| Crystal | Space group | Case | Theory | Remark | Result | experiment |
|---|---|---|---|---|---|---|
| ordered Mo0.75W0.25Te2 | - | two-dimensional (2D) nanosheet | rev-vdW-DF2 | - | density of states within about 0.2 eV of the Fermi level 0.198 states/eV per atom | - |
| TiTa2W3 | P2/m, monoclinic | biaxially strained by -1.2% in the (100) plane | DFT (r2SCAN) | - | longest distance from W to its first shell of neighbours 3.226 Å; strain normal to the (100) plane 1.300 % | - |
| ZnSiO3 | Imm2 | +2% biaxial strain in the (010) plane, other dimensions held | PBEsol+D3 | - | electron effective mass 0.30 m_e | - |
| ordered GaSe0.75S0.25 | P3m1, trigonal | biaxially strained by +1% in the (0001) plane | PET-OMat-S+D3(BJ) (machine-learned potential) | - | energy relative to the unstrained cell 1.697 meV/atom; mean in-plane stress, positive in tension 1.124 GPa | - |
| ScMn2AlC | P4/mmm, tetragonal | (110)-layered antiferromagnetic order | DFT-LDA | - | magnetic moment 0.00 μB/atom | - |
| NaCl-type hafnium monocarbide | - | - | DFT (r2SCAN) | - | lattice constant a 4.634 Å; density 12.72 g/cm³; mean distance to the nearest neighbour 2.317 Å | a = 4.638 Å, density 12.3 g/cm³ (rocksalt, 298 K) |
| Ti5C2N3 | I4/mmm, tetragonal | biaxially strained by -0.5% in the (110) plane | PET-MAD-S 1.6 (machine-learned potential) | - | energy relative to the unstrained cell 0.957 meV/atom; mean in-plane stress, positive in tension -3.133 GPa | - |
| ordered Ga0.5Al0.5N | P3m1, trigonal | under biaxial strain of +2.4% in the (0001) plane, other dimensions fixed | HSE06@PBE | - | calculated band gap 3.76 eV | - |
| ordered W0.5Mo0.5Co3 | P-6m2, hexagonal | - | DFT (PBE) | - | magnetic moment 0.21 μB/atom | - |
| HfBiCl | - | two-dimensional (2D) nanosheet, in-plane εxx = εyy = +3% | DFT (PBE) | doubtful | energy relative to the unstrained cell 16.22 meV/atom | - |
| 2H-molybdenum ditelluride | P6_3/mmc, hexagonal | +1.2% axial strain in the [1-100] direction | rVV10 | doubtful | electron effective mass 0.56 m_e | - |
| NbW3C2N2 | Pmm2, orthorhombic | biaxially strained by -1% in the (001) plane | DFT (PBEsol) | - | volume 10.2 Å³/atom | - |
| EuPbS2 | R-3m, rhombohedral | - | DFT (PBE) | - | magnetic moment 1.75 μB/atom | - |
| SnSi4C5 | I-4m2 | - | PBE+D3(BJ) | doubtful: it includes the strain energy of another functional's geometry | formation energy -0.03 eV/atom | - |
| GeSi2O6 | C2 | +2.4% biaxial strain in the (001) plane | DFT (PBEsol) | - | volume 13.5 Å³/atom | - |
| TaNbCN | R3m, rhombohedral | - | DFT-LDA | doubtful: it includes the strain energy of another functional's geometry | energy relative to the R-3m order with 25% unlike pairs -6.612 meV/atom | - |
| zinc-blende ZnS | F-43m, cubic | - | AM05 | doubtful: it includes the strain energy of another functional's geometry | energy relative to the R3m structure -1.85 meV/atom | - |
| Co5Zn3Ge2 | Cmcm, orthorhombic | - | DFT (PBE) | - | lattice constant a 3.888 Å; lattice constant b 11.86 Å; lattice constant c 11.42 Å | - |
| gallium(III) phosphide (GaP) | - | biaxially strained by -2% in the (001) plane | PBEsol+D3(BJ) | - | calculated smallest direct gap 1.950 eV | unstrained GaP (zincblende, F-43m): smallest direct gap 2.78 eV (300 K, at zone centre) |
| Ni3Fe | I4/mmm, tetragonal | biaxially strained by +1.2% in the (001) plane | EAM (force field) | - | energy relative to the unstrained cell 3.325 meV/atom; mean in-plane stress, positive in tension 3.945 GPa | - |
| ZrSnO4 | P-3m1, trigonal | biaxially strained by -0.75% in the (0001) plane | PBE+D3(BJ) | - | calculated smallest direct gap 2.435 eV | - |
| CsGeBrI2 | Pmm2 | - | optB88-vdW | - | volume 39.3 Å³/atom | - |
| ordered In0.5Ga1.5O3 | Cm, monoclinic | - | SevenNet-l3i5+D3(BJ) (machine-learned potential) | - | formation energy -1.84 eV/atom | - |
| W3SnSe8 | Pmm2, orthorhombic | - | PBE+D3(BJ) | - | volume 21.4 Å³/atom | - |